SnCdSeTe in R3m, (11-20) surface, 8.7 Å film; GGA-PBEsol; electron affinity 4.1 eV
Ag2AlGaTe4 in I-4; r2SCAN meta-GGA; energy of formation -0.4 eV per atom
Ga2La in P6/mmm, no. 191; r2SCAN+D4; density of states within about 0.4 eV of the Fermi level 0.478 states/eV per atom
CoHfNiSi2 in I-4m2, no. 119; SevenNet-l3i5 (machine-learned potential); bulk modulus 200 GPa
BiSbSe2Te in R3m, no. 160; HSE06@PBE; calculated band gap 0.7 eV [measured: BiSbSe2Te (tetradymite solid solution, R-3m): band gap = 0.3 eV (77 K, scanning tunneling spectroscopy)]
GeO8Si2Sn in Imm2, no. 44, V_O[0] (site 3 of 4), 36-atom supercell, elemental reference states; MACE-MPA-0 (machine-learned potential); defect formation energy 4.8 eV
B3CoNi2 in Amm2, no. 38; GGA-PBE; lattice constant a 8.964 Å; lattice constant b 2.931 Å; lattice constant c 7.296 Å
Sb2SnTe4 in R-3m, no. 166, isolated sheet, 1 layer thick; LDA (VWN); calculated smallest direct gap 0.770 eV
Ga2AlN2As in P3m1, neutral As vacancy, 24-atom cell; GGA-PBEsol; density of states within about 0.4 eV of the Fermi level 0.206 states/eV per atom
BaO9Si3Ti in P-6c2, no. 188, Ba_i[0], 28-atom supercell, elemental reference states; WC (remark: doubtful: it includes the strain energy of another functional's geometry); defect formation energy 0.6 eV
GaIn2Te3 in P-3m1, no. 164, Te_In[0], 24-atom supercell, elemental reference states; GGA-PBE (remark: doubtful: it includes the strain energy of another functional's geometry); defect formation energy 1.0 eV
BiISe in Pnma, no. 62; DFT-LDA; volume 31 Å³ per atom [measured: volume = 32.34 Å³/atom (293 K, diffraction)]
SrCd2P2 in P-3m1, (0001) surface, 22.0 Å film; WC; ionization potential 4.3 eV
FeNi2Pt in Pmmm, no. 47; r2SCAN meta-GGA; density of states within about 0.2 eV of the Fermi level 0.778 states/eV per atom; mean Fermi velocity 3.297 10⁵ m/s; spin polarisation near the Fermi level -59.01 %; largest spin moment on one atom 3.188 μB
AlC4HfZr2 in Pmmm, no. 47, Zr_Hf[0], 32-atom simulation cell; GGA-PBEsol; density of states within about 0.4 eV of the Fermi level 0.367 states/eV per atom
Al2As3Ga (010) in Imm2, no. 44, 18.1 Å thick film; GGA-PBE; ionization potential 5.1 eV
Si8TaW3 in Fmmm, no. 69, Ga_Si (next to 5 Si and 5 W), 1 in every 16 substituted; WC (remark: doubtful: it includes the strain energy of another functional's geometry); substitution energy 0.7 eV
Fe3Ta in Fm-3m, no. 225; WC (remark: doubtful: it includes the strain energy of another functional's geometry); energy of mixing from Ta and Fe in the Im-3m structure -129.1 meV/atom
hcp Fe; GGA-PBEsol; calculated band gap 0.0 eV [measured: Fe (phase not stated): band gap = 0 eV (a metal, no gap)]
orthorhombic MgN2Si (100) in Pna21, no. 33, 10.6 Å thick film; GGA-PBE; ionization potential 4.6 eV
Ga2InN3 in Cm, no. 8; GGA-PBE; volume 13 Å³ per atom
Al3InMg2O8 in Cm, no. 8; GGA-PBE; volume 11 Å³ per atom
Pt2Se6Sn in C2/m, no. 12; PBE+D3(BJ) (remark: doubtful: the average over energy may be far from the value at the Fermi level itself, and can even change the other way); density of states within about 0.4 eV of the Fermi level 0.071 states/eV per atom
Al6As3Ga4In2P9 in P1, no. 1; GGA-PBEsol; mean electron mass 0.33 electron masses